Calculated properties

According to PBE+D3(BJ), monoclinic ordered Hf0.5Zr0.5Se2 (space group C2/m) (under uniaxial strain of -2% in the [100] direction) (remark: doubtful: the gap is so narrow that the bands may be crossed or inverted) has a calculated band gap of 0.02 eV.
According to GGA-PBE, cubic Ag1 K1 O1 (space group F-43m) has an atomic volume of 19.3 Å³ per atom. In the lab, Ag1 K1 O1 (I-4m2) shows a volume of 22.20 Å³/atom (diffraction).
At the MS2 level, face-centered cubic Mo shows a total density of states (TDOS) at EF of 1.181 states/eV per atom, a Fermi velocity averaged over the Fermi surface of 5.448 10⁵ m/s and a total energy with respect to the body-centered cubic phase of 462.0 meV atom⁻¹.
According to r2SCAN+rVV10, trigonal ordered MoS1.5Se0.5 (space group P3m1) has a density of states within about 0.2 eV of the Fermi energy of 0.375 states/eV per atom.
At the PBE+SOC level, tetragonal Br2 I1 Pb1 Rb1 (space group P4/mmm) (remark: without LO-TO splitting) shows a maximum zone-center phonon frequency (no LO-TO splitting) of 76 1/cm.
At the GGA-PBEsol level, monoclinic Se2 Te2 Ti5 (space group C2/m) ((100)-plane biaxial strain: -2.4%) shows a density of states within about 0.2 eV of the Fermi energy of 0.698 states/eV per atom, a total energy per atom referenced to zero strain of 9.646 meV atom⁻¹ and a half-trace of the in-plane stress tensor (compression negative) of -3.632 GPa.
According to DFT-LDA, tetragonal Cd1 Hg2 Mg2 Te5 (space group I-4m2) ((110)-plane biaxial strain: -3%) has a unit-cell parameter a of 4.587 angstrom, a c lattice constant of 30.83 angstrom, a mass density of 6.159 g/cm3, a mean nearest-neighbour distance of 2.757 angstrom, a smallest first-neighbour distance of mercury of 2.781 angstrom and a largest Hg–ligand distance in the first coordination shell of 2.784 angstrom.
According to GGA-PBE, MoReTe4 (space group P-6m2) has a density of states within about 0.2 eV of the Fermi energy of 0.587 states/eV per atom, a spin polarization around the Fermi energy of 17.80 % and a maximum local spin moment of 0.358 μB.
At the PBEsol+D3 level, zinc-blende AlP (space group F-43m) shows an atomic volume of 20.3 Å³ per atom.
At the DFT-LDA level, monoclinic Ge2 Ni1 Ru1 (space group P2_1/m) ((001)-plane biaxial strain: +1.2%) shows a calculated band gap of 0.00 eV.
At the PBE+D3(BJ) level, monoclinic ordered WS1.25Se0.75 (space group Pm) shows a calculated band gap of 0.83 eV.
At the GGA-PBEsol level, orthorhombic Ge2 Ir1 Pt1 (space group Pmc2_1) ((001)-plane biaxial strain: +0.8%) shows a calculated band gap of 0.00 eV.